DFT results

According to r2SCAN, a (110) slab of chalcopyrite silver aluminium diselenide (6.4 Å thick film) has a calculated band gap of 1.9 eV. Experiment gives bulk AgAlSe2 (chalcopyrite, I-42d) a band gap of 2.55 eV. At the r2SCAN level, a neutral Se interstitial (Se_i) in marcasite-type iron diselenide (24 atoms/cell) shows a largest local magnetic moment (spin contribution) of 1.702 Bohr magnetons. At the PBE level, PdTe2 (palladium ditelluride) in P-3m1, No. 164 shows a V/N of 25 Å³ per atom. Experimentally, it has a volume of 23.90 Å³/atom (113 K, diffraction). At the WC level, In substituting for Ti (site 1 of 2) in HfWTi2O8 in Pmm2 (1 in 4) (remark: doubtful: the cells may differ in a second way, such as a distortion that only some of them made, so their differences needn't come from the stated change) shows a near-Fermi-level density of states (DOS, window half-width ≈ 0.4 eV) of 0.100 states/eV per atom. According to r2SCAN, a (010) slab of InGa4P3As2 in Cm, No. 8 (4.0 Å thick film) has a valence band maximum below the vacuum level of 5.6 eV. According to PBE, a (001) slab of WMo2 in Fmmm, No. 69 (6.7 Å thick film) has a work function Φ of 4.7 eV. According to r2SCAN, YScAlN3 in P3m1, No. 156 (remark: doubtful: it includes the strain energy of another functional's geometry) has an E_form of -1.7 eV/atom. At the PBEsol level, N substituting for O (NO) in cubic perovskite potassium metatantalate (1 out of 24) shows an energy of substitution of 5.3 eV.